Calculated properties

With r²SCAN+U, we obtain for WMnSr2O6 in P21/c a G of 63.8 GPa, a tensile modulus of 166 GPa, a ν of 0.30, a crystallographic density D_x of 6.53 g/cm³, a B of 139 GPa and a universal anisotropy index A^U of 0.11. In experiments on WMnSr2O6 (cubic, (NH4)3FeF6 type, Fm-3m), the density is 6.59 g/cm³ (calculated from lattice constant). With r2SCAN meta-GGA, we obtain for YPd2Ge in Pnma a G of 45.7 GPa, a tensile modulus of 122 GPa, a ν of 0.34, a crystallographic density D_x of 8.53 g/cm³, a B of 127 GPa and a universal anisotropy index A^U of 0.21. With r2SCAN meta-GGA, we obtain for Fe2SrOS2 in Pmmn a G of 32.0 GPa, a tensile modulus of 81.5 GPa, a ν of 0.28, a crystallographic density D_x of 4.13 g/cm³, a B of 60.2 GPa and a universal anisotropy index A^U of 0.10. Calculations on Pt2ScLaGe2 in P-3m1 with r2SCAN meta-GGA yield a G of 56.0 GPa, a tensile modulus of 146 GPa, a ν of 0.30, a crystallographic density D_x of 10 g/cm³, a B of 118 GPa and a universal anisotropy index A^U of 0.59. With r2SCAN meta-GGA, we obtain for CoTa4P in I422 a G of 143 GPa, a tensile modulus of 359 GPa, a ν of 0.26, a crystallographic density D_x of 14.7 g/cm³, a B of 246 GPa and a universal anisotropy index A^U of 0.01. With r2SCAN meta-GGA, we obtain for TaTi7C8 in Fm-3m a G of 206 GPa, a tensile modulus of 494 GPa, a ν of 0.20, a crystallographic density D_x of 6.19 g/cm³, a B of 273 GPa and a universal anisotropy index A^U of 0.00. With r2SCAN meta-GGA, we obtain for Al2Ir2CoVTi2 in P-4m2 a G of 115 GPa, a tensile modulus of 289 GPa, a ν of 0.26, a crystallographic density D_x of 9.54 g/cm³, a B of 200 GPa and a universal anisotropy index A^U of 0.33. Calculations on VAgAu2 in P4/mmm with r2SCAN meta-GGA yield a G of 43.2 GPa, a tensile modulus of 117 GPa, a ν of 0.35, a crystallographic density D_x of 13.7 g/cm³, a B of 130 GPa and a universal anisotropy index A^U of 0.49. With r²SCAN+rVV10, we obtain for AlLaSe3 in C2/m a G of 26.6 GPa, a tensile modulus of 68.9 GPa, a ν of 0.30, a crystallographic density D_x of 5.10 g/cm³, a B of 54.4 GPa and a universal anisotropy index A^U of 0.60. Calculations on BaAg2Al2 in I4/mmm with r2SCAN meta-GGA yield a G of 19.9 GPa, a tensile modulus of 52.7 GPa, a ν of 0.32, a crystallographic density D_x of 5.65 g/cm³, a B of 49.2 GPa and a universal anisotropy index A^U of 2.4. Calculations on NbGdO4 in P2/c with r2SCAN meta-GGA yield a G of 67.7 GPa, a tensile modulus of 178 GPa, a ν of 0.31, a crystallographic density D_x of 6.90 g/cm³, a B of 157 GPa and a universal anisotropy index A^U of 0.24. Experimentally, NbGdO4 (C2/c) has a bulk modulus of 164 GPa (powder, high-pressure X-ray diffraction). Calculations on BaLa2Ta2N6 in I4/mmm with r2SCAN meta-GGA yield a G of 72.8 GPa, a tensile modulus of 185 GPa, a ν of 0.27, a crystallographic density D_x of 8.05 g/cm³, a B of 134 GPa and a universal anisotropy index A^U of 0.52. Calculations on RhNi6Co2 in C2/m with r2SCAN meta-GGA yield a G of 95.0 GPa, a tensile modulus of 249 GPa, a ν of 0.31, a crystallographic density D_x of 9.58 g/cm³, a B of 221 GPa and a universal anisotropy index A^U of 1.9. With r2SCAN meta-GGA, we obtain for La2YPd2AgIn3 in Amm2 a G of 26.6 GPa, a tensile modulus of 71.8 GPa, a ν of 0.35, a crystallographic density D_x of 7.96 g/cm³, a B of 78.9 GPa and a universal anisotropy index A^U of 2.0. Calculations on Na2TeO3 in P21/c with r2SCAN meta-GGA yield a G of 26.0 GPa, a tensile modulus of 64.1 GPa, a ν of 0.23, a crystallographic density D_x of 4.26 g/cm³, a B of 39.7 GPa and a universal anisotropy index A^U of 0.27. Calculations on SnLaBa in I4/mmm with r2SCAN meta-GGA yield a G of 18.8 GPa, a tensile modulus of 46.7 GPa, a ν of 0.24, a crystallographic density D_x of 5.41 g/cm³, a B of 30.3 GPa and a universal anisotropy index A^U of 0.19. With r²SCAN+rVV10, we obtain for Sr5P8 in C2/m a G of 35.1 GPa, a tensile modulus of 85.7 GPa, a ν of 0.22, a crystallographic density D_x of 3.42 g/cm³, a B of 50.9 GPa and a universal anisotropy index A^U of 0.39. Calculations on Sn3GaAg4Sr2 in P-4m2 with r2SCAN meta-GGA yield a G of 17.8 GPa, a tensile modulus of 48.3 GPa, a ν of 0.36, a crystallographic density D_x of 6.98 g/cm³, a B of 57.1 GPa and a universal anisotropy index A^U of 0.38. With r2SCAN meta-GGA, we obtain for Zr4YN4 in I4/m a G of 126 GPa, a tensile modulus of 313 GPa, a ν of 0.24, a crystallographic density D_x of 6.71 g/cm³, a B of 198 GPa and a universal anisotropy index A^U of 0.07. Calculations on NiCo8Hf3 in R3m with r2SCAN meta-GGA yield a G of 63.6 GPa, a tensile modulus of 171 GPa, a ν of 0.34, a crystallographic density D_x of 11.3 g/cm³, a B of 182 GPa and a universal anisotropy index A^U of 0.13. With r2SCAN meta-GGA, we obtain for ZnLaAsO in R-3m a G of 47.7 GPa, a tensile modulus of 122 GPa, a ν of 0.27, a crystallographic density D_x of 6.29 g/cm³, a B of 89.9 GPa and a universal anisotropy index A^U of 0.14. With r2SCAN meta-GGA, we obtain for Cd2Si2As3P in C2 a G of 36.5 GPa, a tensile modulus of 93.5 GPa, a ν of 0.28, a crystallographic density D_x of 4.80 g/cm³, a B of 71.7 GPa and a universal anisotropy index A^U of 0.73. With r2SCAN meta-GGA, we obtain for Ti3NbGa2C2 in P3m1 a G of 119 GPa, a tensile modulus of 286 GPa, a ν of 0.20, a crystallographic density D_x of 6.02 g/cm³, a B of 161 GPa and a universal anisotropy index A^U of 0.03. Calculations on GaInMg2Ba in I4mm with r2SCAN meta-GGA yield a G of 28.4 GPa, a tensile modulus of 68.4 GPa, a ν of 0.21, a crystallographic density D_x of 4.42 g/cm³, a B of 38.8 GPa and a universal anisotropy index A^U of 0.22. With r2SCAN meta-GGA, we obtain for ordered Hf0.5Ti0.5Ni in P21/m a G of 44.0 GPa, a tensile modulus of 121 GPa, a ν of 0.38, a crystallographic density D_x of 9.67 g/cm³, a B of 162 GPa and a universal anisotropy index A^U of 4.3. Calculations on Ti4O7 in P1 with r²SCAN+U yield a G of 83.1 GPa, a tensile modulus of 217 GPa, a ν of 0.31, a crystallographic density D_x of 4.26 g/cm³, a B of 187 GPa and a universal anisotropy index A^U of 0.21. In experiments on Ti4O7 (room-temperature triclinic, P-1), the density is 4.32 g/cm³ (298 K, X-ray density). With r2SCAN meta-GGA, we obtain for ZnPt2CaSr in Imm2 a G of 34.5 GPa, a tensile modulus of 90.5 GPa, a ν of 0.31, a crystallographic density D_x of 8.75 g/cm³, a B of 78.0 GPa and a universal anisotropy index A^U of 0.35. Calculations on InIr4La8 in C2/m with r2SCAN meta-GGA yield a G of 15.0 GPa, a tensile modulus of 40.7 GPa, a ν of 0.36, a crystallographic density D_x of 8.22 g/cm³, a B of 46.0 GPa and a universal anisotropy index A^U of 0.83. With r2SCAN meta-GGA, we obtain for TaAlO4 in C2/m a G of 87.6 GPa, a tensile modulus of 229 GPa, a ν of 0.31, a crystallographic density D_x of 6.41 g/cm³, a B of 201 GPa and a universal anisotropy index A^U of 0.45. In the lab, TaAlO4 (alumotantite, Pbcn) shows a density of 7.47 g/cm³. Calculations on perovskite MnVO3 in Pnma with r²SCAN+U yield a G of 97.1 GPa, a tensile modulus of 250 GPa, a ν of 0.29, a crystallographic density D_x of 5.11 g/cm³, a B of 196 GPa and a universal anisotropy index A^U of 0.15. Calculations on (C2H5N4)(NO3) in Cc with r²SCAN+rVV10 yield a G of 8.0 GPa, a tensile modulus of 21.0 GPa, a ν of 0.31, a crystallographic density D_x of 1.78 g/cm³, a B of 17.2 GPa and a universal anisotropy index A^U of 2.7. With r2SCAN meta-GGA, we obtain for CrFeAl2 in Fm-3m a G of 96.0 GPa, a tensile modulus of 230 GPa, a ν of 0.20, a crystallographic density D_x of 5.23 g/cm³, a B of 127 GPa and a universal anisotropy index A^U of 1.1.